First-principles data

We ran PBE+D3(BJ) on a two-dimensional structure of platinum(IV) sulfide (P-3m1) (3L) and found that its average nearest-neighbor distance is 2.393 Å, its z_max − z_min of the atomic positions is 11.91 Å and its average layer-to-layer distance is 4.727 Å.
We ran GGA-PBE on the intermetallic NaIn2(10-11) surface (P6/mmm) (8.3-Å-thick slab) and found that its γ_surf is 0.33 J/m^2.
We ran LDA on Ti4Al2CN (P-3m1) and found that its N(E) within ~0.4 eV of EF is 0.435 states/eV per atom.
When a two-dimensional structure of SnBiSbTe4 (R3m) (2L) is calculated with LAK (remark: doubtful), the CBM depth below vacuum is 4.11 eV.
We ran HSE06@PBE on ordered W0.5Mo0.5Se1.5Te0.5 (P3m1) and found that its calculated E_gap is 1.05 eV.
Experimentally, Mo2S3Se (alloy, P63/mmc) has an optical gap of 1.79 eV (1 layer, photoluminescence). When P substituting for Se in Mo2S3Se (P3m1) (1 in 4) is calculated with GFN1-xTB (tight binding) (remark: doubtful: it relaxed to a cell whose proportions differ from the given one's by over 8%), the calculated maximum bandgap in the neighbourhood of the Fermi energy is 0.565 eV and the calculated ε(lowest unoccupied) − ε(highest occupied) is 0.000 eV.
When NaP2BiSe6 (P2_1) is calculated with GGA-PBEsol (remark: doubtful: it includes the strain energy of another functional's geometry), the formation energy from the elements is -0.34 eV atom⁻¹.
We ran GGA-PBEsol on the (010) surface plane of vanadium tungsten silicide (VW2Si6) (C2/m) (9.0-Å-thick slab) and found that its electron work function is 4.36 eV.
We ran PET-OMAD-S (machine-learned potential) on tantalum niobium nitride (TaNbN) (Cm) and found that its compression modulus is 249 GPa.
When the neutral Si vacancy (site 3 of 3) in ZrSi5C6 (R3) (24 atoms per supercell) is calculated with GGA-PBE, the mean outward NN displacement Δr around the defect is 0.112 Å and the largest host-atom relaxation distance is 0.154 Å.
We ran GGA-PBEsol on the vanadium disilicide(001) surface (Fddd) (8.3-Å-thick slab) (remark: doubtful: it includes the strain energy of another functional's geometry) and found that its γ_surf is 2.26 J/m^2.
Experiment gives CoFe (Pm-3m) an ordered moment of 2.9 μB (for Fe). When B2 CoFe (Pm-3m) is calculated with GGA-PBEsol, the N(E) within ~0.2 eV of EF is 0.723 states/eV per atom, the average vF is 3.386 10⁵ m/s, the spin polarization around the Fermi energy is -60.31 % and the largest local spin magnetic moment μ_spin is 2.776 Bohr magnetons.
We ran LDA on the CsCl-type VMn(110) surface (4.0-Å-thick slab) (remark: doubtful) and found that its electron work function is 4.84 eV.
When indium gallium aluminum nitride (InGa2Al3N6) (P31m) is calculated with r²SCAN, the εs is 9.4.
We ran GGA-PBEsol on the (001) surface of FeB-type TiSi (Pnma) (5.0 Å film) and found that its γ_surf is 2.63 J/m^2.
When GeAlAsSe (P4/mmm) is calculated with LDA, the N(E) within ~0.4 eV of EF is 0.229 states/eV per atom.